Computed values

DFT-PBE gives AlGa₂P₃ (I4̄m2) an atomic volume of 20.9 Å³/atom.
PET-OMat-S (machine-learned potential) predicts that MoTa₅C₃N₃ (P3m1) (+1% uniaxial strain along [11-20]) has an atomic volume of 10.9 Å³/atom.
HSE06@PBE gives HfPbO₂S (P4/mmm) (at 2.5 GPa) a calculated band gap of 1.96 eV.
PET-OMAD-S (machine-learned potential) gives alpha-Ge₃N₄ (-2.4% biaxial strain in the (0001) plane) a strain energy of 15.51 meV/atom and a mean in-plane stress (negative in compression) of -8.373 GPa.
DFT-PBE gives TmFe8CoGe2 (I41/amd) an atomic volume of 13.3 Å³/atom.
DFT-PBE predicts that MoHfLi₂O₆ (R3) (-0.5% uniaxial strain along [0001]) has a calculated band gap of 2.51 eV.
When NaI (Fm-3m) is measured, the volume is 33.90 Å³/atom (diffraction). PBE+D3(BJ) predicts that NaI (Cmmm) has an atomic volume of 33.1 Å³/atom.
DFT-PBE gives CdSiMoO6 (P312) an enthalpy of formation of -1.92 eV per atom.
DFT-PBE predicts that Ag₄NaBr₅ (C2/m) (+0.8% biaxial strain in the (001) plane) (remark: doubtful) has a reciprocal of the direction-averaged inverse hole effective mass of 0.773 m_0.
DFT-PBE predicts that Sn2SSe (R-3m) has an enthalpy of formation of -0.43 eV per atom.
HSE06+D3(BJ) gives Sb₃AlAs₄ (Pmm2) a calculated band gap of 0.00 eV.
DFT-PBEsol gives SnSiO₄ (P2) an electron effective mass of 0.46 m_0.